Simulation summary

Within PET-OMat-S (machine-learned potential), ZnReS4 [P2/m] is found to have an average volume per atom of 17 Å3/atom.

Within DFT (r2SCAN), a 2D slab of TiSSe (lattice fixed to that of ZrSSe) is found to have a calculated smallest valence-to-conduction band gap at the same k-point of 0.691 eV.

Within DFT-LDA, CdHgZnS3 [P3m1] is found to have a calculated smallest valence-to-conduction band gap at the same k-point of 0.325 eV.

Within MACE-MPA-0 (machine-learned potential), Zr2CN [P4/mmm] (uniaxially strained by +1.5% along [001]) is found to have a lowest q = 0 optical phonon frequency ν_opt (minus sign if imaginary) of 173.2 cm⁻¹.

GeSSe [P3m1] was studied in PBE+D3(BJ), where its average volume per atom equals 21 Å3/atom.

rock-salt CsI (under biaxial strain of -1.5% in the (001) plane) was studied in DFT (PBEsol), where its ΔE vs. the undeformed cell equals 2.368 meV atom⁻¹ and its average in-plane stress (tensile positive) equals -0.460 GPa.

Within DFT (PBE), Mo2RhNiAl4 [R-3m] (at 4 GPa) is found to have a lattice parameter along the a axis of 4.292 angstrom, a unit cell dimension c of 20.76 angstrom, a ρ of 6.940 g/cm³, an average nearest-neighbor distance of 2.571 angstrom, a shortest Rh nearest-neighbour distance of 2.538 angstrom and a largest Rh–ligand distance in the first coordination shell of 2.616 angstrom.

Within DFT (r2SCAN), a 2D slab of HfSSe (isotropic in-plane strain of +1%) is found to have a ΔE vs. the undeformed cell of 2.187 meV atom⁻¹ and a mean in-plane stress (σxx + σyy)/2 (negative in compression) of 0.945 N/m.

Ca2PF [P-3m1] was studied in PBE+D3(BJ), where its average electron effective mass equals 0.22 m0.

NaCl-type CdTe was studied in revPBE, where its N(E) within ~0.2 eV of EF equals 0.416 states/eV per atom and its mean Fermi speed equals 4.999 10⁵ m/s.

TiHfCN [P4/mmm] (uniaxially strained by +0.8% along [001]) was studied in DFT (r2SCAN), where its average volume per atom equals 11 Å3/atom.

Within DFT (r2SCAN), Ti2C [Fd-3m] is found to have a N(E) within ~0.4 eV of EF of 0.491 states/eV per atom, a shear modulus (VRH average) of 81.46 GPa, a VRH Young's modulus of 206.7 GPa, an elastic stiffness constant C11 of 205.8 GPa, an elastic stiffness constant C12 of 120.5 GPa and an elastic stiffness constant C44 of 125.4 GPa.

VMoN2 [P-6m2] (under biaxial strain of +1% in the (0001) plane) was studied in DFT-LDA, where its N(E) within ~0.2 eV of EF equals 0.536 states/eV per atom, its ΔE vs. the undeformed cell equals 4.276 meV atom⁻¹ and its average in-plane stress (tensile positive) equals 7.105 GPa.

Within PBE+U, Cs2Li3FeO4 [Ibam] is found to have a calculated k-mesh bandgap (can be wider than the actual bandgap, values under 0.1 eV given as 0) of 2.67 eV.

In experiments on SrTiO3 (cubic perovskite, Pm-3m) at ambient pressure, the band gap is 3.2 eV. Within PBEsol0, cubic SrTiO3 [Pm-3m] (at 3 GPa) is found to have a calculated bandgap of 4.0 eV.

BaLaBiH8 [C2] was studied in PBEsol+D3(BJ), where its calculated bandgap equals 0.8 eV.

Within MACE-MPA-0 (machine-learned potential), Mn2YNbO6 [Cc] is found to have an average volume per atom of 14 Å3/atom.

Within PET-OMAD-S (machine-learned potential), Al3P2As [P3m1] (uniaxially strained by +1.5% along [1-100]) is found to have a ΔE vs. the undeformed cell of 1.592 meV atom⁻¹ and a uniaxial normal stress (compression negative) of 1.604 GPa.

Within DFT (PBE), Na2LiF3 [P-3m1] (+2% biaxial strain in the (0001) plane) is found to have a strain component in the direction normal to (0001) of -1.178 %.

Hf4TaC5 [R-3m] (+2% biaxial strain in the (10-10) plane) was studied in DFT (PBE), where its N(E) within ~0.2 eV of EF equals 0.208 states/eV per atom.

Within SCAN, Ga4N3As [P3m1] is found to have an average volume per atom of 14 Å3/atom.

CuAu-ordered GaAlN2 [P-4m2] was studied in PET-MAD-S 1.6 (machine-learned potential), where its average volume per atom equals 11 Å3/atom.

KLaRu2O6 [P4/mmm] was studied in optB88-vdW, where its N(E) within ~0.2 eV of EF equals 0.736 states/eV per atom, its spin polarisation of the electronic states near the Fermi level equals 8.95 % and its maximum spin magnetic moment on a single atom equals 0.233 Bohr magnetons.

In experiments on FeNbO4 (P2/c), the volume is 10.82 Å³/atom (diffraction). Within MACE-MPA-0 (machine-learned potential), FeNbO4 [Cmcm] is found to have an average volume per atom of 14 Å3/atom.

Within PET-OMat-S (machine-learned potential), ScAl2N3 [P3m1] (under biaxial strain of -1% in the (0001) plane) is found to have a ΔE vs. the undeformed cell of 2.762 meV atom⁻¹ and an average in-plane stress (tensile positive) of -3.788 GPa.

ordered Zr0.5Hf0.5N [P-6m2] was studied in hybrid DFT (HSE06), where its calculated bandgap equals 0.0 eV.

Within DFT (r2SCAN), Ba4Fe3F14 [P-62m] is found to have a maximum spin magnetic moment on a single atom of 3.680 Bohr magnetons.

ordered Sn0.25Si0.25Ge0.5 [I-42d] ((001) biaxial strain, ε∥ = -3%, ε⊥ = 0) was studied in GFN1-xTB (tight binding), where its ΔE vs. the undeformed cell equals 25.01 meV atom⁻¹ and its average in-plane stress (tensile positive) equals -5.691 GPa.

HfZrO4 [P-4m2] (-1.6% biaxial strain in the (001) plane) was studied in DFT-LDA, where its average electron effective mass equals 0.87 m0.

ordered In0.2Al0.8P [R3m] (uniaxially strained by -3% along [0001], zero transverse strain) was studied in DFT (PBE), where its hole eff. mass (directional harmonic avg.) equals 0.388 m0, its ΔE vs. the undeformed cell equals 9.802 meV atom⁻¹ and its uniaxial normal stress (compression negative) equals -4.817 GPa.

Within PBE+U, Si2GeO6 [C222] is found to have a calculated bandgap of 4.3 eV.

AuO2 [P4_2/mnm] was studied in DFT (r2SCAN), where its N(E) within ~0.2 eV of EF equals 0.285 states/eV per atom.